{"formula": "Cl1 La1 O2 Pb1", "sg": "I4mm", "xc": "r2SCAN, of the electrons alone, at long wavelengths", "refractive index": 2.082, "birefringence": 0.099}
{"formula": "RbPbIBr2", "sg": "P4/mbm", "xc": "Pollmann-Büttner model on r2SCAN+rVV10, with the ions' screening", "binding energy of the direct exciton with the ions' screening [eV]": 0.0321, "radius of the direct exciton with the ions' screening [Å]": 18.6}
{"formula": "Nb2 O6 Pb1", "sg": "C2/c", "xc": "HSE06", "calculated least direct gap [eV]": 4.00}
{"formula": "inverse perovskite LiBaH3", "xc": "r2SCAN, without spin-orbit coupling, averaged at 300 K", "mean hole mass [mₑ]": 0.42}
{"formula": "Ag1 Al1 Se2", "sg": "P-4m2", "xc": "r2SCAN+rVV10 with independent particles and r2SCAN+rVV10's gap, where absorption reaches 1 per μm", "photon energy at which absorption reaches 1 per μm [eV]": 1.41}
{"formula": "wurtzite GaAs", "xc": "r2SCAN+rVV10", "magnetic moment [μB/atom]": 0.00}
{"formula": "In2 Pt1", "sg": "Fm-3m", "xc": "phonons alone in PBEsol, at 300 K, with spin-orbit coupling", "phonon-limited resistivity at 300 K, with spin-orbit coupling [μΩ cm]": 6.36, "mean free path of electrons at 300 K, with spin-orbit coupling [nm]": 15.8}
{"formula": "Al1 Cl4 Cu1", "sg": "P-42c", "xc": "HSE06", "calculated least direct gap [eV]": 4.61, "experiment": "optical gap = 4.3 eV (powder, diffuse reflectance edge)"}
{"formula": "C1 La1 Rh3", "sg": "Pm-3m", "xc": "r²SCAN", "volume [Å³/atom]": 15.2}
{"formula": "Bi2GeTe3", "sg": "P4/mmm", "xc": "r2SCAN with spin-orbit coupling", "inversion energy by r2SCAN (negative if inverted) [eV]": -1.19}
{"formula": "F1 O3 P1 Sn1", "sg": "Cc", "xc": "PBEsol", "largest longitudinal piezoelectric stress coefficient [C/m²]": 0.54, "hydrostatic piezoelectric coefficient [pC/N]": 23.7, "largest coupling of a longitudinal thickness vibration [%]": 16.6, "largest coupling of a shear thickness vibration [%]": 19.2, "largest transverse coefficient e31,f of a clamped film [C/m²]": 0.18, "largest harvesting figure e31,f²/ε [GPa]": 0.6}
{"formula": "Ge1 Li2 S4 Zn1", "sg": "Pmn21", "xc": "r²SCAN", "formation energy [eV/atom]": -1.03}
{"formula": "Br1 Cl5 K2", "sg": "P21/c", "xc": "DD-r2SCANH with spin-orbit coupling", "excess of the least direct gap over the band gap by DD-r2SCANH [eV]": 0.07}
{"formula": "Ba1 Rh2 Sb2", "sg": "I4/mmm", "xc": "r2SCAN+rVV10", "magnetic moment [μB/atom]": 0.00}
{"formula": "Ag1 Na1 O1", "sg": "Cmme", "xc": "r²SCAN", "electron effective mass [m_e]": 0.94}
{"formula": "K2 O6 Sb1 Ta1", "sg": "Fm-3m", "case": "temperature: 300, grain: 20", "xc": "Boltzmann equation in PBEsol", "mean lattice thermal conductivity at 300 K by the Boltzmann equation in PBEsol [W/(m K)]": 15.97, "lattice thermal conductivity in its worst direction at 300 K by the Boltzmann equation in PBEsol [W/(m K)]": 15.97, "ratio of the best direction's lattice thermal conductivity to the worst's at 300 K by the Boltzmann equation in PBEsol": 1.00, "mean width of the phonons, as a share of their frequency, at 300 K by the Boltzmann equation in PBEsol [%]": 1.1, "share of the lattice thermal conductivity that is tunnelling between modes at 300 K by the Boltzmann equation in PBEsol [%]": 3, "mean lattice thermal conductivity in grains of 20 nm at 300 K by the Boltzmann equation in PBEsol [W/(m K)]": 6.84}